Computed values

DFT-PBEsol run on Cd₂SSe (R3m), -1.5% biaxial strain parallel to (0001) finished: calculated band-gap energy = 0.53 eV
AM05 run on GeC (P4₂/mnm) finished: calculated band-gap energy = 2.13 eV
PBEsol0 run on CsSnCl₃ (I4/mcm) finished: calculated band-gap energy = 1.97 eV; vs experimental value: CsSnCl3 (phase not stated): band gap 2.8 eV
mBJ run on MgO₂ (Pnnm) finished: calculated band-gap energy = 6.09 eV; vs experimental value: MgO2 (Pa-3): optical gap 4.41 eV (nanostructure, UV-Vis absorption)
vdW-DF-cx run on Ga3AlN3As (Pm), +2.4% biaxial strain in the (001) plane, other dimensions held finished: calculated band-gap energy = 0.00 eV
DFT (r2SCAN) run on Sn2MoS3Te3 (P3m1) finished: calculated band-gap energy = 0.00 eV
DD-PBE0 run on Cs₂Cu₂TeSe (Pm) finished: calculated band-gap energy = 3.30 eV
DFT (LDA) run on Ca3MgO4 (Cmmm) finished: calculated band-gap energy = 3.76 eV